- silicon carbide (SiC) (space group P4₂/mnm, no. 136): r²SCAN (remark: without LO-TO splitting) top zone-centre optical mode 927 cm^-1 [experiment: SiC (3C (zinc blende), F-43m): highest zone-centre phonon 797.5 cm⁻¹ (292 K, FTIR reflectance)]
- Au₂ZrP₂ (space group P-3m1, no. 164): PET-OMat-S (machine-learned potential) (remark: without LO-TO splitting) top zone-centre optical mode 283 cm^-1
- Cu₂AlBS₄ (space group I-4, no. 82), +1.6% (001) biaxial strain: GGA-PBEsol (remark: without LO-TO splitting) top zone-centre optical mode 607 cm^-1
- B2 MnRh, biaxially strained by +2.4% in the (110) plane, cell otherwise fixed: r²SCAN total magnetic moment per atom 2.1 Bohr magnetons per atom
- MgYPdAu (space group F-43m, no. 216): MS2 E_form -0.7 eV per atom
- Rb2YSbTe4 (space group P2/m): evGW0@r2SCAN theoretical VBM–CBM gap 2.0 eV
- TiPt2Ni (space group P4/mmm), on the lattice of ZrPt2Ni: SevenNet-l3i5 (machine-learned potential) lowest zone-centre optic mode frequency (negative when imaginary) -89.24 cm^-1
- HfAsBi (space group P4/nmm, no. 129): PET-MAD-S 1.6 (machine-learned potential) polycrystalline shear modulus in the Voigt-Reuss-Hill approximation 14.00 GPa, E_Hill 39.90 GPa, second-order elastic constant C11 131.9 GPa, second-order elastic constant C12 103.9 GPa, second-order elastic constant C13 48.85 GPa, second-order elastic constant C33 139.4 GPa
- HfPt₂ (space group I4/mmm, no. 139): r2SCAN+SOC electronic density of states near the Fermi level (within about 0.2 eV) 0.598 states/eV per atom, Fermi velocity averaged over the Fermi surface 3.777 10⁵ m/s
- LaTiRh₂Zn (space group I-4m2, no. 119): OFR2 electronic density of states near the Fermi level (within about 0.2 eV) 0.649 states/eV per atom
- Mg₂Zn₄S₃Te₃ (space group P3m1, no. 156): SG4 lowest zone-centre optic mode frequency (negative when imaginary) 20.76 cm^-1
- Fr₂Cs₆Te₃Se (space group Fmm2, no. 42): SCAN mh* (harmonic average over directions) 1.997 m₀
- t-selenium, -3% (10-10) biaxial strain: PET-OMat-S+D3(BJ) (machine-learned potential) energy relative to the unstrained structure 5.995 meV atom⁻¹, mean biaxial stress (tension positive) -1.284 GPa
- ScCu₃ (space group P6₃/mmc, no. 194), using the ScRh₃ cell parameters: HSE06 theoretical VBM–CBM gap 0.0 eV
- LiBiTi₂O₆ (space group P4mm, no. 99): r2SCAN+D3(BJ)-ATM E_form -2.7 eV per atom
- Ta2NiAl3 (space group R-3m): r²SCAN lattice parameter along the a axis 5.078 Å, c 11.78 Å, theoretical density 9.502 g/cm^3, mean nearest-neighbour distance 2.594 Å
- alpha-NbPd₃, -0.5% (110) biaxial strain: GGA-PBEsol lowest zone-centre optic mode frequency (negative when imaginary) 154.7 cm^-1
- MgCdS₂ (space group P4/mmm, no. 123): GGA-PBEsol lowest zone-centre optic mode frequency (negative when imaginary) 76.71 cm^-1
- K₂PbGeBr₆ (space group R3, no. 146), under 3 GPa pressure: HSE06 theoretical direct band gap 2.571 eV
- ZnAsI (space group Cmcm, no. 63): LDA lowest zone-centre optic mode frequency (negative when imaginary) 30.49 cm^-1
- MoNiGe (space group Imma, no. 74): optB86b-vdW (remark: doubtful: it includes the strain energy of another functional's geometry) E_form -0.1 eV per atom
- SnSe₂O₆ (space group P2₁/c, no. 14), +1.2% (100) biaxial strain: r²SCAN (remark: without LO-TO splitting) top zone-centre optical mode 884 cm^-1
- vacancy-ordered double perovskite cesium hexabromostannate (space group Fm-3m, no. 225): evGW0@r2SCAN theoretical direct band gap 3.982 eV
- PtGaAgZn (space group P4mm): vdW-DF3-opt2 electronic density of states near the Fermi level (within about 0.2 eV) 0.330 states/eV per atom